{"formula": "dolerophanite (Cu2O5S)", "xc": "r2SCANh", "Cu spin moment [Bohr magnetons]": 0.72, "lab value": "ordered moment 0.86 μB (monoclinic dolerophanite, for Cu, 1.5 K, neutron powder diffraction)"}
{"formula": "Ti3GeC2", "sg": "P63/mmc", "xc": "rVV10", "bulk modulus [GPa]": 170, "lab value": "bulk modulus 179 GPa (anvil cell compression)"}
{"formula": "FeGe3K2Se8", "sg": "No. 4", "xc": "RPBE", "remark": "it relaxed far from the starting structure", "magnetization M [μB/atom]": 0.00}
{"formula": "FK", "sg": "No. 225", "xc": "PBE0", "TO phonon wavenumber at the Brillouin zone centre [cm^-1]": 175, "lab value": "zone-centre TO phonon 190 cm⁻¹ (cubic)"}
{"formula": "calcite-type BGaO3", "xc": "vdW-DF-cx", "formation energy [eV/atom]": -2.22}
{"formula": "B2CsNbO6", "sg": "No. 31", "xc": "r2SCAN", "formation energy [eV/atom]": -2.72}
{"formula": "CeCu2Si2", "sg": "I4/mmm", "xc": "PBE", "remark": "in its own antiferromagnetic order", "magnetization M [μB/atom]": 0.00}
{"formula": "scheelite O4SrW", "xc": "HSE06+D3", "remark": "of the electrons alone, at long wavelengths", "index of refraction": 1.81, "linear birefringence": 0.00780, "lab value": "refractive index 1.9157 (scheelite, single crystal, at 435.8 nm, along c, minimum deviation prism)"}
{"formula": "Eu2O12W3", "sg": "No. 15", "case": "geometry optimized with r2SCAN", "xc": "r2SCAN with independent particles and HSE06's gap, at long wavelengths", "index of refraction": 1.98, "linear birefringence": 0.0632}
{"formula": "LiPZn", "sg": "No. 216", "xc": "LDA", "formation energy [eV/atom]": -0.59}
{"formula": "ferruccite (BF4Na)", "xc": "rVV10", "average volume per atom [Å³ per atom]": 11.8, "lab value": "volume 12.11 Å³/atom (diffraction)"}
{"formula": "chalcopyrite AgAlTe2", "xc": "rev-vdW-DF2", "lattice parameter a [Å]": 6.365, "unit-cell edge length c [Å]": 12.153, "lab value": "a = 6.309, c = 11.85 Å (chalcopyrite, 298 K)"}
{"formula": "scheelite-type IKO4", "xc": "r2SCAN", "remark": "of the electrons alone, at long wavelengths", "index of refraction": 1.62, "linear birefringence": 0.0311, "lab value": "refractive index 1.63 (at 589 nm)"}
{"formula": "KO10V4", "sg": "No. 63", "xc": "rev-vdW-DF2", "formation energy [eV/atom]": -2.49}
{"formula": "zincblende AlP", "sg": "No. 216", "xc": "optB86b-vdW", "formation energy [eV/atom]": -0.66, "lab value": "formation enthalpy -39.3 kcal/mol (298 K)"}
{"formula": "zero-dimensional perovskite Br6Cs4Pb", "sg": "No. 167", "xc": "r2SCAN+D4", "remark": "the highest polar mode's", "TO phonon wavenumber at the Brillouin zone centre [cm^-1]": 105}
{"formula": "Au2Ho", "sg": "No. 139", "xc": "optB88-vdW", "lattice parameter a [Å]": 3.722, "unit-cell edge length c [Å]": 9.010, "lab value": "a = 3.676, c = 8.934 Å (CaC2 type)"}
{"formula": "NbO6Sr2Y", "sg": "No. 14", "xc": "r2SCAN", "static dielectric constant ε_0": 30.3, "lab value": "static permittivity 32 (ceramic, microwave frequency)"}
{"formula": "1T-S2Zr", "xc": "revPBE+D3", "calculated energy band gap [eV]": 0.48, "lab value": "band gap 1.68 eV (1T octahedral layered)"}
{"formula": "half-Heusler IrMnSn", "xc": "vdW-DF2", "average volume per atom [Å³ per atom]": 21.2, "lab value": "volume 19.69 Å³/atom (diffraction)"}
{"formula": "spinel Cr2S4Zn", "sg": "No. 227", "xc": "revTPSS", "remark": "in its own antiferromagnetic order", "magnetization M [μB/atom]": 0.00, "lab value": "saturation moment per atom 0.8571 μB (single crystal, in a saturating field, 1.5 K, pulsed-field magnetisation)"}
{"formula": "Cl3Cr", "sg": "No. 12", "xc": "optB86b-vdW", "magnetization M [μB/atom]": 0.75, "lab value": "Cl3Cr (rhombohedral low-temperature phase, R-3): saturation moment per atom 0.75 μB (in a saturating field, 2 K, magnetization)"}
{"formula": "Ce3Ga3Ge2O10S3", "sg": "No. 190", "xc": "vdW-DF2", "formation energy [eV/atom]": -2.29}
{"formula": "rocksalt AgF", "sg": "No. 225", "xc": "rVV10", "lattice parameter a [Å]": 4.979, "lab value": "a = 4.93 Å (NaCl type)"}
{"formula": "orthorhombic CsPbBr3", "sg": "Pnma", "xc": "revPBE", "calculated direct gap E_g^dir [eV]": 2.27}
{"formula": "yellow-phase CsI3Sn", "sg": "No. 62", "case": "at the r2SCAN+rVV10 geometry", "xc": "PBE0", "calculated direct gap E_g^dir [eV]": 3.40}
{"formula": "CaGa2O4", "sg": "No. 33", "xc": "B3LYP", "lattice parameter a [Å]": 10.410, "lattice parameter b [Å]": 7.856, "unit-cell edge length c [Å]": 9.267, "lab value": "a = 10.189, b = 7.725, c = 9.032 Å (diffraction, on the paper's own axes)"}
{"formula": "B2Co3Y", "sg": "No. 191", "xc": "BEEF-vdW", "lattice parameter a [Å]": 5.014, "unit-cell edge length c [Å]": 3.029, "lab value": "a = 5.031, c = 3.036 Å (polycrystal, powder XRD)"}
{"formula": "Zn3As2", "sg": "P42/nmc", "xc": "HSE06", "lattice parameter a [Å]": 8.398, "unit-cell edge length c [Å]": 11.916, "lab value": "a = 8.34, c = 11.78 Å (D5_9 type)"}
{"formula": "Cs2KMnF6", "sg": "Fm-3m", "xc": "RPBE", "formation energy [eV/atom]": -2.64}
{"formula": "olivine Co2O4Si", "xc": "r2SCAN", "Co spin moment [Bohr magnetons]": 2.58, "lab value": "ordered moment 3.87 μB (single crystal, for Co, 2.5 K, Co1 (4a) site, neutron diffraction)"}
{"formula": "orthorhombic Al2O12W3", "xc": "PET-OMAD, harmonic, on a structure that the potential relaxed and DFT didn't", "remark": "without LO-TO splitting", "highest Γ-point phonon frequency [cm^-1]": 1032}